Ca2HgSb (No. 38) by r²SCAN+rVV10 -> bulk modulus B 45 GPa
MgO4Sc2 (No. 227) by r2SCAN -> bulk modulus B 156 GPa
LaNiO4 (No. 14) by r2SCAN -> bulk modulus B 108 GPa
GaO3Si (No. 15), spin polarisation off by r2SCAN -> bulk modulus B 131 GPa
diaspore (aluminum oxyhydroxide) by r2SCAN -> bulk modulus B 155 GPa; vs experiment: bulk modulus 145.3 GPa (ultrasonics by Haussühl)
strontium thioaluminate (No. 66) by r2SCAN -> bulk modulus B 40 GPa
O5SiZn2 (No. 44) by r²SCAN+rVV10 -> bulk modulus B 103 GPa
Mg2N3V (No. 36) by PBEsol -> bulk modulus B 121 GPa
Fe4Sb4Ti5 (No. 160) by r2SCAN -> bulk modulus B 105 GPa
wurtzite zinc oxide by r²SCAN+rVV10 -> bulk modulus B 154 GPa; vs experiment: bulk modulus 143 GPa (hexagonal, polycrystal, 293 K)
InSb3Se6 (No. 11) by r²SCAN+rVV10 -> bulk modulus B 27 GPa
MnP-type FeP (Pnma) by r2SCAN -> bulk modulus B 170 GPa; vs experiment: bulk modulus 205 GPa (MnP-type orthorhombic, high-pressure diffraction)
BaCoF7Zn (No. 14) by r²SCAN+U -> bulk modulus B 66 GPa
Zr3Ir (I-42m) by r2SCAN -> bulk modulus B 127 GPa
Ni3VTe4 (P-3m1) by r2SCAN -> bulk modulus B 62 GPa
B2Ta3 (No. 127) by r2SCAN -> bulk modulus B 273 GPa